Simulation summary

[vdW-DF2] Zr2PdH2 (I4/mmm): formation energy = -0.5 eV/atom
[MACE-MPA-0 (machine-learned potential)] VHfCN (I-4m2): formation energy = -1.0 eV/atom
[DFT-r2SCAN] SrZnO₂ (Cmcm): formation energy = -2.3 eV/atom
[PET-OMat-S (machine-learned potential)] CaYSb (P4/nmm): formation energy = -0.8 eV/atom
[DFT-r2SCAN] NbW₂RuC₄ (Cmm2): formation energy = -0.1 eV/atom
[rSCAN] LiSrSb (P-6m2): formation energy = -1.0 eV/atom
[DFT (LDA)] BaMgC₂O₆ (R-3): formation energy = -2.5 eV/atom; vs experiment: BaMgC2O6 (R-3c): formation enthalpy = -2351 kJ/mol, or -2.437 eV/atom (298.15 K, temperature dependence of the solubility product)
[DFT-PBEsol] Li₂AcAlSe₃S (Cm): formation energy = -1.5 eV/atom